r2SCAN predicts that hexagonal Hf6PtSn2 (P-62m, #189) has a volume of 21.3 Å³/atom.
r2SCAN gives rhombohedral Ca3Ag8Sn (R3m, #160) an interband ε2 (0.5 eV) of 131, an interband ε2 (0.75 eV) of 77, an interband ε2 (1 eV) of 51, an interband ε2 (1.25 eV) of 36, an interband ε2 (1.5 eV) of 22 and an interband ε2 (2 eV) of 13.
r2SCAN gives Y3Au4Ge2 (C2/m) a colour CIELAB (L*) of 78, a colour CIELAB (a*) of 0.00, a colour CIELAB (b*) of 10 and a colour CIELAB (C*) of 10.
r2SCAN gives K4RaU3O12 (R-3m) a hole mass (in the ab plane) of 4.2 m_e and a hole mass (along c) of 3.0 m_e.
r2SCAN gives hexagonal Mn6Si2B (P-62m, #189) a shear modulus of 104 GPa, a Young's modulus of 247 GPa, a Poisson ratio of 0.19, a density of 6.12 g/cm³, a hydrostatic bulk modulus of 133 GPa and a universal anisotropy index of 0.58.
r2SCAN+SOC gives LiSr2IO6 (C2/m) a valence spin splitting of 0.00 meV, a valence spin splitting coefficient α of 0.00 eV Å, a conduction spin splitting of 0.00 meV and a conduction spin splitting coefficient α of 0.00 eV Å.
r2SCAN gives hexagonal tungstic oxide (P6/mmm, #191) a mean Bader basin volume (W) of 8.6 Å³ and a mean Bader basin volume (O) of 14.5 Å³.
HSE06 gives type-I clathrate Na4Si23 a calculated band gap of 0.00 eV. As measured, Na4Si23 (Pm-3n) has a band gap of 0 eV (type-I clathrate, metallic, no gap).
r2SCAN predicts that rhombohedral AgPdSe2 (R3m, #160) has a unscreened plasma energy of free electrons of 3.95 eV, a least unscreened plasma energy over polarisations of 3.84 eV, a lowest plasmon of 16.62 eV, a plasmonic quality −ε1/ε2 at 633 nm of 0.01, a sunlight absorbed by an opaque piece of 45 % and a daylight through a 10 nm film of 32 %.
r2SCAN+rVV10 predicts that monoclinic Cs3LiPu2S6 (C2/m, #12) has an energy above hull of 29 meV/atom, a cohesive energy of 4.17 eV/atom, a density of 5.27 g/cm³ and a formation energy with spin-orbit coupling of -1.707 eV/atom.
r2SCAN gives orthorhombic Y2ScN3 (Immm, #71) an electron density of states mass of 0.65 m_e, an effective density of conduction states at 300 K of 1.3e+19 per cm³, a distance to the next conduction band of 1.91 eV, a hole mass of 0.51 m_e, a hole density of states mass of 0.96 m_e and an effective density of valence states at 300 K of 2.4e+19 per cm³.
r2SCAN predicts that LiCoGe (P4/nmm) has a width of hyperbolic range of 0.00 eV and a mean interband ε2 from 800 to 2500 nm of 20.
r2SCAN gives orthorhombic Mg14AlSb (Amm2, #38) a states at the Fermi level per eV per atom of its element (Al 3p) of 0.40, a states at the Fermi level per eV per atom of its element (Sb 5s) of 0.043 and a states at the Fermi level per eV per atom of its element (Sb 5p) of 0.20.
r2SCAN gives paraelectric LiNbO3 (R-3c) a hole mass (in the ab plane) of 2.8 m_e and a hole mass (along c) of 2.7 m_e.
r2SCAN+U gives triclinic MnV(PO4)2 (P1, #1) a mean Bader charge (Mn) of 1.75 e, a mean Bader charge (V) of 2.24 e, a mean Bader charge (P) of 3.90 e and a mean Bader charge (O) of -1.48 e.
r2SCAN predicts that tetragonal Mn2Au3 (I4/mmm, #139) has a log moment slope with log volume of 0.33 and a hydrostatic bulk modulus of 125 GPa.